Calculated properties

Crystal & Symmetry & Case & observed & Functional & Remark & Result \\
\hline
ZnCN2 (zinc cyanamide) & R-3m, #166 & - & - & TASK & doubtful & hole mass (harmonic mean over directions) 0.872 m_e \\
InCdBiBr4Cl2 & C2, #5 & - & - & rev-vdW-DF2 & - & mean electron mass 0.84 m_e \\
Ca3PdAl3Ge2 & P-62m, #189 & - & - & HSE06 hybrid DFT & doubtful & density of states within about 0.2 eV of the Fermi level 0.331 states/eV per atom \\
Ca3SeC3 & Cmmm & +1.5% uniaxial strain along [010], other dimensions held & - & GGA-PBEsol & without LO-TO splitting & top optical phonon 1653 cm-1 \\
Ga3B2P3Sb2 & R3m, #160 & - & - & r2SCAN meta-GGA & without LO-TO splitting & top optical phonon 677 cm-1 \\
Ni3Sn & P63/mmc & -2.4% uniaxial strain along [1-100] & - & HSE06 hybrid DFT & - & density of states within about 0.2 eV of the Fermi level 0.318 states/eV per atom; energy relative to the unstrained cell 5.287 meV/atom; uniaxial stress, positive in tension -5.706 GPa \\
HfPt2Ag & I4/mmm & - & - & AM05 & - & volume 16.1 Å³/atom \\
ScPb2NbO6 & Amm2, #38 & - & - & DFT-LDA & - & volume 13.2 Å³/atom \\
Nb2VC3 & P4/mmm, #123 & - & - & OFR2 & - & density of states within about 0.4 eV of the Fermi level 0.487 states/eV per atom \\
LaRh2Zn3 & P6/mmm, #191 & +2% [1-100] uniaxial strain & - & DFT-LDA & - & density of states within about 0.2 eV of the Fermi level 0.501 states/eV per atom \\
BSe (boron monoselenide) & P63mc, #186 & - & - & r2SCAN+rVV10 & - & density of states within about 0.2 eV of the Fermi level 0.335 states/eV per atom; mean Fermi velocity 6.789 10⁵ m/s; energy relative to the R-3m structure 942.0 meV/atom \\
ScTi3N4 & Cmmm, #65 & - & - & DFT-LDA & - & density of states within about 0.2 eV of the Fermi level 0.375 states/eV per atom \\
Ti4Ga3Hg & I4/mmm & on the lattice of Ti4Cu3Hg & - & MACE-MPA-0 (machine-learned potential) & - & lowest optical phonon at the zone centre (negative if imaginary) 98.38 cm⁻¹ \\
Ba5CaSi2O2 & Imm2, #44 & - & - & DFT-LDA & doubtful: it includes the strain energy of another functional's geometry & energy of formation -1.37 eV/atom \\
CdO (cadmium oxide) & Fm-3m, #225 & uniaxial strain ∥ [001]: -2.4%, transverse dimensions constant & unstrained CdO (rocksalt, Fm-3m): highest zone-centre phonon = 262 cm⁻¹ (infrared measurements) & HSE06 hybrid DFT & without LO-TO splitting & top optical phonon 317 cm-1 \\
LaNi3Si & P4mm, #99 & - & - & PBEsol+DMFT & - & largest lasting moment of a d shell in the paramagnet 0.101 μB; largest instantaneous moment of a d shell 0.993 μB; mass enhancement of the quasiparticles 1.320 \\
LaHf2Zn3In6 & C2/m, #12 & - & - & MACE-MPA-0 (machine-learned potential) & without LO-TO splitting & top optical phonon 190 cm-1 \\
ZnSiPSb & Cc & +0.75% biaxial strain in the (001) plane & - & PBEsol+D3(BJ) & - & energy relative to the unstrained cell 0.836 meV/atom; mean in-plane stress, positive in tension 0.799 GPa \\
Co3IrSb4TeSe3 & R3 & - & - & HSE06 hybrid DFT & - & highest zone-centre vibration of the computed cell 292.5 cm⁻¹; energy of mixing from Ir4Sb4TeSe3 and Co4Sb4TeSe3 in the R3 structure -0.212 meV/atom \\
Ni2AgIn3 & Cmmm & - & - & GGA-PBEsol & - & energy of formation -0.13 eV/atom \\
Al2PAs & Pmc21, #26 & +1% [100] uniaxial strain & - & GGA-PBEsol & - & lowest optical phonon at the zone centre (negative if imaginary) 71.03 cm⁻¹; mean lattice thermal conductivity at 300 K 37.39 W/(m K); mean lattice thermal conductivity at 300 K with a single isotope of each element 37.39 W/(m K) \\
In3BN2P2 & P-4m2, #115 & - & - & r2SCAN meta-GGA & - & lowest optical phonon at the zone centre (negative if imaginary) 73.44 cm⁻¹ \\
LiAlS2 & P-4m2 & - & - & r2SCAN meta-GGA & - & energy of formation -1.47 eV/atom \\
Fr3ScF6 & I4/m, #87 & - & - & PBEsol+SOC & doubtful: it includes the strain energy of another functional's geometry & energy of formation -3.24 eV/atom \\
CsCd4P2As & P4/mmm, #123 & - & - & GGA-PBEsol & without LO-TO splitting & top optical phonon 257 cm-1 \\
Zr3NiAgCuAl3 & P-6, #174 & - & - & PET-OMat-S (machine-learned potential) & - & volume 17.2 Å³/atom \\
Sn3SSe5 & P3m1, #156 & - & - & rVV10 & - & volume 26.4 Å³/atom \\
La2Se3 (lanthanum(III) selenide) & R-3c, #167 & - & La2Se3 (I-43d): band gap = 2.3 eV & HSE06 hybrid DFT & - & calculated band gap 3.13 eV \\
Ir4NiAu & P4/mmm, #123 & - & - & PBEsol+DMFT & - & largest lasting moment of a d shell in the paramagnet 0.116 μB; largest instantaneous moment of a d shell 1.049 μB; mass enhancement of the quasiparticles 1.087 \\
Co2ZnGe2 & P-3m1 & - & - & GGA-PBEsol & - & resistivity times mean free path, ρλ (in the basal plane) 8.152 10⁻¹⁶ Ω m²; resistivity times mean free path, ρλ (along c) 20.49 10⁻¹⁶ Ω m²; Poisson's ratio (Hill average) 0.313; longitudinal speed of sound in a polycrystal 5.450 km/s; transverse speed of sound in a polycrystal 2.843 km/s; elastic Debye temperature 401.6 K \\
SrNa2SiS3Se & Cm, #8 & - & - & TASK & - & hole mass (harmonic mean over directions) 1.156 m_e \\
CsRbLi2Hg2Se4 & Cmm2, #35 & - & - & PET-MAD-S 1.6 (machine-learned potential) & without LO-TO splitting & top optical phonon 346 cm-1 \\